DFT results

Q: What does HSE give for CuAg3F8 (R-3m)?
A: The computed widest band gap in the vicinity of the Fermi level is 0.487 eV, the computed occupied-unoccupied gap is 0.000 eV and the maximum atom-resolved spin moment is 1.246 Bohr magnetons.

Q: What does HSE give for Ba3SrTa2O9 (P63/m)?
A: The computed widest band gap in the vicinity of the Fermi level is 5.816 eV and the computed occupied-unoccupied gap is 5.816 eV.

Task: estimate the GW (G0W0 from r2SCAN) result for AlInN2 (R3m).
Answer: computed widest band gap in the vicinity of the Fermi level 1.436 eV and computed occupied-unoccupied gap 1.436 eV
As measured, Al0.5In0.5N (alloy, wurtzite, P63mc) has an optical gap of 2.56 eV (film, sputtered on sapphire, degenerate n-type 10^20-10^21 cm-3, Burstein-Moss shifted).

Q: What does GGA-PBEsol give for Ta substituting for Al in ScAlO3 perovskite (Pnma) (12.5% Ta)?
A: The computed widest band gap in the vicinity of the Fermi level is 3.518 eV and the computed occupied-unoccupied gap is 0.409 eV.

Q: What does DFT-LDA give for a substitutional C impurity at the S site (C_{S}) (3-fold site) in chalcostibite CuSbS2 (dopant: C, 6.25%) (remark: doubtful: the cells may differ in a second way, such as a distortion that only some of them made, so their differences needn't come from the stated change)?
A: The computed widest band gap in the vicinity of the Fermi level is 0.435 eV.
In the lab, CuSbS2 (Pnma) shows an optical gap of 1.4 eV (taken as an indirect edge, at an unstated temperature, by diffuse reflectance, on a powder).

Task: estimate the DFT-LDA result for a substitutional Se impurity at the O site (Se_{O}) in MgHOF (Pnma) (sublattice concentration 1/8).
Answer: computed widest band gap in the vicinity of the Fermi level 2.809 eV and computed occupied-unoccupied gap 2.809 eV

Q: What does BEEF-vdW give for a substitutional Sn impurity at the As site (Sn_{As}) (site 1 of 3) in Pb2As3O6Br (P2_1/m) (sublattice concentration 1/12)?
A: The computed widest band gap in the vicinity of the Fermi level is 2.231 eV and the computed occupied-unoccupied gap is 0.481 eV.

Q: What does HSE give for a substitutional Rh impurity at the Sn site (Rh_{Sn}) in α-SnS (sublattice concentration 1/16)?
A: The computed widest band gap in the vicinity of the Fermi level is 0.682 eV, the computed occupied-unoccupied gap is 0.682 eV, the net magnetic moment of the simulation cell (spin only) is 1 Bohr magnetons and the maximum atom-resolved spin moment is 0.598 Bohr magnetons.
Measurements on undoped SnS (herzenbergite, Pnma) find a band gap of 1.1 eV (indirect).

Task: estimate the HSEsol result for a substitutional Sr impurity at the K site (Sr_{K}) in K3B6O10Br (R3m) (sublattice concentration 1/6).
Answer: computed widest band gap in the vicinity of the Fermi level 4.490 eV, computed occupied-unoccupied gap 1.739 eV, net magnetic moment of the simulation cell (spin only) 1 Bohr magnetons and maximum atom-resolved spin moment 0.110 Bohr magnetons

Task: estimate the SG4 result for a substitutional Pt impurity at the Si site (Pt_{Si}) in cubic perovskite SrSiO3 (sublattice concentration 1/8).
Answer: computed widest band gap in the vicinity of the Fermi level 1.873 eV and computed occupied-unoccupied gap 1.873 eV

Task: estimate the HSEsol result for a substitutional Y impurity at the W site (Y_{W}) in huanzalaite (WMgO4) (sublattice concentration 1/8).
Answer: computed widest band gap in the vicinity of the Fermi level 2.304 eV, computed occupied-unoccupied gap 1.831 eV, net magnetic moment of the simulation cell (spin only) 1 Bohr magnetons and maximum atom-resolved spin moment 0.799 Bohr magnetons
Experimentally, undoped WMgO4 (wolframite, monoclinic, P2/c) has a band gap of 4.06 eV.

Q: What does HSE give for a neutral vacant S site (Va_{S}) (next to 1 Hg and 3 Zn) in Zn2HgS2Se (R3m) (supercell of 24 atoms)?
A: The computed widest band gap in the vicinity of the Fermi level is 1.174 eV and the computed occupied-unoccupied gap is 1.174 eV.

Task: estimate the GW (G0W0 from r2SCAN) result for YNa2KCl6 (R3).
Answer: computed widest band gap in the vicinity of the Fermi level 8.175 eV and computed occupied-unoccupied gap 8.175 eV

Task: estimate the HSE result for a substitutional Pb impurity at the Sn site (Pb_{Sn}) in SnSr4O6 (R-3c) (sublattice concentration 1/4).
Answer: computed widest band gap in the vicinity of the Fermi level 4.191 eV and computed occupied-unoccupied gap 4.191 eV

Q: What does MS1 give for Ga8PAs7 (Cmm2)?
A: The computed widest band gap in the vicinity of the Fermi level is 0.950 eV and the computed occupied-unoccupied gap is 0.950 eV.

Task: estimate the HSE result for a substitutional Ni impurity at the Li site (Ni_{Li}) in ferroelectric NbLiO3 (R3c) (sublattice concentration 1/8).
Answer: computed widest band gap in the vicinity of the Fermi level 3.915 eV, computed occupied-unoccupied gap 0.000 eV, net magnetic moment of the simulation cell (spin only) 1 Bohr magnetons and maximum atom-resolved spin moment 1.688 Bohr magnetons
In the lab, undoped NbLiO3 (R3c) shows a band gap of 4.19 eV (ultraviolet reflectivity).

Task: estimate the HSE result for ZnIn3AsSe4 (P1).
Answer: computed widest band gap in the vicinity of the Fermi level 1.661 eV and computed occupied-unoccupied gap 1.661 eV

Task: estimate the LMBJ result for a substitutional Pb impurity at the In site (Pb_{In}) (site 1 of 3) in GaIn2Ag3Se6 (C2) (sublattice concentration 1/4) (remark: doubtful).
Answer: computed widest band gap in the vicinity of the Fermi level 0.759 eV

Q: What does HSE06+D3(BJ) give for Mg substituting for Cu in orthorhombic CuGeO3 (Pmma) (25% Mg) (remark: not the ground state)?
A: The computed widest band gap in the vicinity of the Fermi level is 3.518 eV, the computed occupied-unoccupied gap is 3.518 eV, the net magnetic moment of the simulation cell (spin only) is 3 Bohr magnetons and the maximum atom-resolved spin moment is 0.780 Bohr magnetons.
Measurements on undoped CuGeO3 (orthorhombic chain germanate, Pmma) find a band gap of 3.5 eV (optical absorption).

Q: What does HSE give for chalcopyrite ZnGeP2 (I-42d)?
A: The computed widest band gap in the vicinity of the Fermi level is 1.925 eV and the computed occupied-unoccupied gap is 1.925 eV.
In the lab, it shows a band gap of 2.05 eV (experimental pseudodirect gap quoted from Landolt-Börnstein).

Q: What does DFT-LDA give for neutral antisite Ca on the In sublattice (Ca_{In}) (site 1 of 2) in PbIn2CaBr6 (R3) (supercell of 30 atoms)?
A: The computed widest band gap in the vicinity of the Fermi level is 1.938 eV and the computed occupied-unoccupied gap is 0.256 eV.

Q: What does BEEF-vdW give for a neutral vacant O site (Va_{O}) (2-fold site) in TiPbO3 (P2_1/m) (supercell of 30 atoms)?
A: The computed widest band gap in the vicinity of the Fermi level is 1.660 eV and the computed occupied-unoccupied gap is 1.229 eV.

Q: What does SCAN+rVV10 give for a substitutional Mo impurity at the Ti site (Mo_{Ti}) in TiBaO3 (Amm2) (sublattice concentration 1/8)?
A: The computed widest band gap in the vicinity of the Fermi level is 1.547 eV and the computed occupied-unoccupied gap is 0.052 eV.
Experiment gives undoped TiBaO3 (tetragonal, P4mm) a band gap of 3.3 eV.

Task: estimate the optB88-vdW result for neutral antisite Te on the Hg sublattice (Te_{Hg}) (site 2 of 2) in Hg3MgTe4 (Pmn2_1) (supercell of 32 atoms).
Answer: computed widest band gap in the vicinity of the Fermi level 0.255 eV and computed occupied-unoccupied gap 0.255 eV